First-principles data

Within DFT-PBEsol, trigonal Sc$_6$Hf$_2$N$_7$ (P$\bar{3}$m1) is found to have an atomic volume of 11.9 Å³/atom. Within r²SCAN+rVV10, tetragonal Pb$_2$SF$_2$ (I4/mmm) is found to have an atomic volume of 19.3 Å³/atom. tetragonal CaSbS$_2$F (P4/nmm) was studied in vdW-DF3-opt2, where its atomic volume equals 20.3 Å³/atom. Within r²SCAN+D4, hexagonal TiV$_2$Te$_3$ (P6$_3$22) is found to have an atomic volume of 23.1 Å³/atom. Within DFT-r2SCAN, cubic Sc$_3$NbC$_3$ (Pm$\bar{3}$m) is found to have an atomic volume of 13.6 Å³/atom. LiMgTiSbO6 (R3) was studied in DFT-r2SCAN, where its atomic volume equals 10.3 Å³/atom. monoclinic RbOs(PO$_4$)$_2$ (C2/m) was studied in DFT-r2SCAN, where its atomic volume equals 14.8 Å³/atom. Within r²SCAN+rVV10, triclinic K$_9$HC$_{13}$O(OH)$_8$ (P$\bar{1}$) is found to have an atomic volume of 12.5 Å³/atom. ZnBe4S5 (I-4) was studied in DFT-r2SCAN, where its atomic volume equals 15.4 Å³/atom. rhombohedral Pt$_4$AsTe$_3$ (R$\bar{3}$m) was studied in DFT-r2SCAN, where its atomic volume equals 23.0 Å³/atom. monoclinic Mg$_4$Ti$_3$O$_{10}$ (C2/c) was studied in DFT-HSE06, where its atomic volume equals 10.9 Å³/atom. tetragonal Y$_3$NiSb$_3$ (P4/nmm) was studied in DFT-r2SCAN, where its atomic volume equals 26.1 Å³/atom. Within DFT-r2SCAN, hexagonal Ti$_4$Au$_2$AlN$_2$ (P6$_3$/mmc) is found to have an atomic volume of 13.7 Å³/atom. Within DFT-r2SCAN, Mn6Ga2B (I4/mmm) is found to have an atomic volume of 13.5 Å³/atom. TiNbAl5Si (P4/mmm) was studied in DFT-r2SCAN, where its atomic volume equals 15.3 Å³/atom. monoclinic Ca$_{36}$N$_{11}$HTe$_{18}$ (C2) was studied in HSEsol, where its atomic volume equals 24.3 Å³/atom. tetragonal TlAgZn$_2$Se$_4$ (I$\bar{4}$2m) was studied in DFT-r2SCAN, where its atomic volume equals 25.8 Å³/atom. Within DFT-r2SCAN, tetragonal Zn$_3$BeAl$_8$O$_{16}$ (I$\bar{4}$2d) is found to have an atomic volume of 9.1 Å³/atom. hexagonal Ir$_2$SnSb (P$\bar{6}$m2) was studied in DFT-r2SCAN, where its atomic volume equals 19.4 Å³/atom. triclinic yttrium disilicate (Y$_2$Si$_2$O$_7$) (P$\bar{1}$) was studied in r²SCAN+rVV10, where its atomic volume equals 12.0 Å³/atom. Experiment gives Y2Si2O7 (C2/m) a volume of 12.91 Å³/atom (100 K, diffraction). Within r²SCAN+rVV10, trigonal CsNb$_3$SnSb$_2$ (P$\bar{3}$m1) is found to have an atomic volume of 27.1 Å³/atom. triclinic Li$_3$Mg$_5$Ti$_{14}$Si$_2$O$_{32}$ (P1) was studied in r²SCAN+U, where its atomic volume equals 10.8 Å³/atom. hexagonal Ag$_2$Ta$_3$S$_6$ (P6$_3$/mmc) was studied in DFT-r2SCAN, where its atomic volume equals 19.3 Å³/atom. Within DFT-r2SCAN, tetragonal ThHfN$_2$Te (I$\bar{4}$m2) is found to have an atomic volume of 20.6 Å³/atom. Within DFT-r2SCAN, Ti3Sb (Cmme) is found to have an atomic volume of 17.9 Å³/atom. As measured, Ti3Sb (Pm-3n) has a volume of 17.76 Å³/atom (diffraction). cubic Sr$_4$Al$_6$O$_{13}$ (I$\bar{4}$3m) was studied in DFT-r2SCAN, where its atomic volume equals 16.2 Å³/atom. Within DFT-r2SCAN, cubic CaLaNi$_4$ (F$\bar{4}$3m) is found to have an atomic volume of 15.6 Å³/atom. Li2TcO3F3 (P31m) was studied in DFT-r2SCAN, where its atomic volume equals 10.5 Å³/atom. Within r²SCAN+D4, triclinic GaSe$_2$ (P$\bar{1}$) is found to have an atomic volume of 25.9 Å³/atom. monoclinic CsSc$_2$Zr$_2$N$_5$ (P2$_1$/m) was studied in DFT-r2SCAN, where its atomic volume equals 15.5 Å³/atom. Within DFT-r2SCAN, trigonal CaMg$_2$B$_{14}$C$_6$N$_8$ (P$\bar{3}$) is found to have an atomic volume of 9.7 Å³/atom. Within DFT-r2SCAN, InTa4Se8 (R3m) is found to have an atomic volume of 22.8 Å³/atom.